NV⁻ in 3C-SiC with back Sn+Sn at (−2, +1.5, −2)% strain; VASP (PBE); spin-Hamiltonian parameter D 1453 MHz; isotropic part of the ¹³C hyperfine tensor at C1 65.4 MHz; dipolar hf parameter b (¹³C, C1) 21.5 MHz
O in Al12Ga36N48; our DFT code (r2SCAN, Freysoldt); (+1/−1) charge transition level (CTL) depth -0.595 eV; effective Hubbard U of the defect 1.26 eV
GdCu2 [Imma]; r2SCAN (remark: the magnetic order is undecided); absolute DOS spin polarization at EF 4 %
YbCu [Pnma]; r2SCAN; mean atomic volume 21.5 Å³/atom; vs experimental value: volume 23.21 Å³/atom (diffraction)
RuB [P-6m2], (11-22) surface; r2SCAN; E_surf 2.89 J/m2
Ta3N5 (tantalum(V) nitride) [Cmcm], compare: mixture; PBEsol; GGA-PBEsol bandgap Eg 1.15 eV
Ni6InTe2 [I4mm]; r2SCAN+rVV10; net magnetic moment μ 0.00 μB per atom
ZrRuSb (111) [F-43m]; RPBE; non-dissociative CH4 adsorption energy with the RPBE functional -0.07 eV; E_ads(dissociated CH4, adjacent fragments, RPBE) -0.57 eV